DFT results

| formula | space group | system | measured | functional | result |
|---|---|---|---|---|---|
| Li6 N8 Nb1 Sr4 Ta1 | No. 5 | - | - | LC-ωPBE | theoretical Eg (direct) 9.104 eV; median photon energy hν for optical transitions 12.67 eV |
| hexagonal cadmium sulphide | - | - | volume = 25.12 Å³/atom (diffraction) | PBE0 | V/N 25 Å3/atom |
| RbScGaF7 (rubidium scandium gallium fluoride) | No. 71 | - | - | SevenNet-l3i5+D3(BJ) (machine-learned potential) | formation energy -3.3 eV atom⁻¹ |
| Mo2 Re1 S1 Se5 | No. 8 | at a pressure of 8 GPa | - | r2SCAN+D3(BJ) | lattice constant a 5.514 Å; unit-cell edge length b 9.570 Å; lattice parameter c 6.315 Å; crystallographic density Dx 8.380 g/cm^3; average nearest-neighbor distance 2.437 Å; shortest Se–neighbor distance in the first coordination shell 2.490 Å |